HfSn2TiS8 [C2/m], +3.6% biaxial strain in the (001) plane / DFT-HSE06 / calculated band gap Eg: 0.65 eV
Li2CaAsP [Cm] / rev-vdW-DF2 (remark: doubtful: it includes the strain energy of another functional's geometry) / E_f: -0.85 eV/atom
trifluorosilane (SiHF3) [P6_3], P = 2 GPa / rVV10 / mean atomic volume: 12.5 Å3/atom
Mg3VIr4 [R-3m] / vdW-DF3-opt1 / density of states N(E) averaged over approximately EF ± 0.2 eV: 0.407 states/eV per atom
LaY5Sb6 [C2/m] / PET-OMat-S (machine-learned potential) / Voigt–Reuss–Hill shear modulus: 29.36 GPa / E_VRH: 74.65 GPa / ν_VRH: 0.271 / vL (polycrystal): 3.977 km/s / transverse acoustic velocity vT in polycrystalline form: 2.228 km/s / θD^el: 235.7 K
ZnS [I4/m] / DFT-PBEsol / mean atomic volume: 23.0 Å3/atom [experiment: ZnS (10-layer polytype, P63mc): volume 19.76 Å³/atom (diffraction)]
hafnium(IV) chloride (HfCl4) [P2/c], +2% (001) biaxial strain, out-of-plane dimension fixed / HSE06@PBE / calculated band gap Eg: 5.48 eV
lanthanum copper oxyselenide (LaCuOSe) [P4/nmm] / DFT (LDA) / orientationally averaged effective hole mass (harmonic average): 0.549 m_0 [experiment: LaCuOSe (P4/nmm): hole mass 1.6 m_e (1.7e+21 carriers per cm³, 298 K, Mg-doped, degenerate p-type, epitaxial film, free-carrier absorption)]